DFT results

With MACE-MPA-0 (machine-learned potential), we obtain for vacancy-ordered double perovskite cesium hexachlorotellurate(IV) (space group Fm-3m, cubic) a volume of 36.0 Å³ per atom. Experimentally, it has a volume of 31.65 Å³/atom (diffraction). With SevenNet-l3i5 (machine-learned potential), we obtain for hexagonal Zr-V-Re compound Zr₂VRe₃ (space group P6₃/mmc, hexagonal) a volume of 17.4 Å³ per atom. Calculations on hexagonal Hf-Zr compound Hf₅Zr (space group P-6m2, hexagonal) with PET-OMAD-S (machine-learned potential) yield a volume of 21.6 Å³ per atom. With rev-vdW-DF2, we obtain for monoclinic W₃S₄Se₂ (space group Cm, monoclinic) a volume of 18.9 Å³ per atom. With DFT (PBEsol), we obtain for CaCu5-type Cu₅La a volume of 15.2 Å³ per atom. With DFT (PBEsol), we obtain for hexagonal LuRu₃B₂ (lutetium ruthenium boride) (space group P6/mmm, hexagonal) a volume of 12.7 Å³ per atom. When it is measured, the volume is 12.88 Å³/atom (diffraction). With PET-OMAD-S (machine-learned potential), we obtain for trigonal Ta₃Nb₂VN₆ (tantalum niobium vanadium nitride) (space group P321, trigonal) a volume of 11.0 Å³ per atom. Calculations on tetragonal Zr₄CaSrBa₂O₁₂ (space group I4/mmm, tetragonal) with SevenNet-0 (machine-learned potential) yield a volume of 15.0 Å³ per atom. Calculations on trigonal ordered InAs₀.₅Sb₀.₅ (space group P3m1, trigonal) with PET-OMAD-S (machine-learned potential) yield a volume of 31.4 Å³ per atom. With DFT-LDA, we obtain for BCT-zinc monoxide a volume of 11.9 Å³ per atom. Experiment gives ZnO (P63mc) a volume of 11.90 Å³/atom (293 K, diffraction). Calculations on rhombohedral moly disulfide with DFT-LDA yield a volume of 16.9 Å³ per atom. Measurements on it find a volume of 17.68 Å³/atom (diffraction). With PET-OMat-S (machine-learned potential), we obtain for monoclinic Al₂GaInSe₂S₄ (space group Pm, monoclinic) a volume of 25.4 Å³ per atom. With rSCAN, we obtain for BN (space group F-43m) a volume of 5.9 Å³ per atom. Experiment gives it a volume of 5.91 Å³/atom (diffraction). Calculations on monoclinic InSe (space group C2/m) with DFT-LDA yield a volume of 24.9 Å³ per atom. With DFT (PBEsol), we obtain for clinocervantite (antimony dioxide) a volume of 12.8 Å³ per atom. Experiment gives it a volume of 12.66 Å³/atom (diffraction). With DFT (PBE), we obtain for Hf3ZrAl12 (space group Amm2) (remark: doubtful: it relaxed to a cell whose proportions differ from the given one's by over 8%) a volume of 17.3 Å³ per atom.